- GaNO4 (P3221): PBE conduction-band effective mass 0.53 m₀
- Re2Al (I4/mmm), on the lattice of Au2Al: MS2 electronic density of states near the Fermi level (within about 0.2 eV) 0.591 states/eV per atom, ⟨v_F⟩ 4.904 10⁵ m/s
- Sc3InN4 (P21/m): r²SCAN ρ 5.390 g/cc, mean NN distance 2.245 Å, a-axis length 5.556 Å, cell length b 3.226 Å, unit-cell edge length c 10.66 Å, lattice angle β of the conventional cell 99.67 degrees
- Co4NiSi10 (I4/m), -2.25% biaxial strain in the (001) plane: PBE electronic density of states near the Fermi level (within about 0.4 eV) 0.277 states/eV per atom
- CdMn3O7 (R-3): PBE+U a-axis length 7.719 Å, unit-cell edge length c 16.01 Å
- SiMoN2F4 (Amm2): PBE+D3(BJ) ρ 3.260 g/cc, mean NN distance 1.709 Å, a-axis length 5.641 Å, cell length b 8.266 Å, unit-cell edge length c 4.983 Å, mean Si-site bond distance (CN = 4) 1.655 Å
- Ti2Ru3RhAl2 (P4/mmm), +2% biaxial strain in the (001) plane, other dimensions held: SCAN calculated E_g 0.00 eV
- CoAl2 (P-3m1): PBEsol electronic density of states near the Fermi level (within about 0.2 eV) 0.611 states/eV per atom, spin polarization ratio near the Fermi energy -3.29 %, maximum spin magnetic moment on a single atom 0.450 Bohr magnetons, directionally averaged bare plasma frequency 5.723 eV, intraband plasma energy for polarisation parallel to the basal plane 5.358 eV, intraband plasma energy for polarisation parallel to the c axis 6.391 eV
- Cs2NaAlCl6 (Fm-3m): r²SCAN calculated direct band gap 4.936 eV
- MnCo (Pm-3m): PET-OMat-S (machine-learned potential) B_0 166 GPa
- PbSO4 (Pmn21): PBEsol (remark: without LO-TO splitting) top zone-centre optical mode 1095 cm^-1 [measured: PbSO4 (Pnma): highest zone-centre phonon 1157 cm⁻¹ (Raman)]
- Ga3AsSb2 (Imm2): PBE V/N 27.8 A^3/atom
- BaPbTi2O6 (Amm2), +1.6% uniaxial strain along [001]: MS2 calculated E_g 2.63 eV
- Ta3SbO10 (P4mm), at 6 GPa: PBEsol a-axis length 5.253 Å, unit-cell edge length c 9.103 Å, ρ 5.451 g/cc, mean NN distance 1.881 Å, shortest O nearest-neighbour distance 1.835 Å, maximum first-shell bond length around oxygen 1.916 Å
- SnO (Pmn21), +2.4% biaxial strain in the (010) plane: rVV10 a-axis length 3.491 Å, cell length b 5.811 Å, unit-cell edge length c 4.021 Å, ρ 5.484 g/cc, mean NN distance 2.156 Å, shortest O nearest-neighbour distance 2.156 Å [measured: unstrained SnO (P4/nmm): density 6.5 g/cm³]
- ReSSe (P-3m1): LDA electronic density of states near the Fermi level (within about 0.2 eV) 0.720 states/eV per atom
- Be2YN2Cl (P-6m2): SevenNet-l3i5+D3(BJ) (machine-learned potential) wavenumber of the lowest-lying optical phonon at the Brillouin zone centre (negative if imaginary) 45.87 cm^-1
- KSc2CuO4 (C2/m), at 8 GPa: PBEsol a-axis length 12.38 Å, cell length b 3.151 Å, ρ 4.367 g/cc, mean NN distance 1.983 Å, shortest Sc nearest-neighbour distance 1.962 Å, volumetric change -8.558 %
- Sr2ZrHfO6 (P4/mmm): r²SCAN+rVV10 calculated direct band gap 4.337 eV
- BaSrZrTiO6 (Pmm2), -2.4% uniaxial strain along [001]: rigid-ion Morse (force field) (remark: doubtful) strain energy 6.615 meV atom⁻¹, uniaxial stress σ (positive in tension) -6.588 GPa
- Rb2PtS2 (Immm), -2.4% uniaxial strain along [100]: r²SCAN (remark: doubtful) hole eff. mass (directional harmonic avg.) 1.470 m₀
- HfW3O8 (Immm): PBE electronic density of states near the Fermi level (within about 0.4 eV) 0.377 states/eV per atom
- Sn2Zn2S3Se (P3m1): GW (G₀W₀@PBE) calculated direct band gap 1.957 eV
- GeC (P3m1): SevenNet-0 (machine-learned potential) V/N 12.2 A^3/atom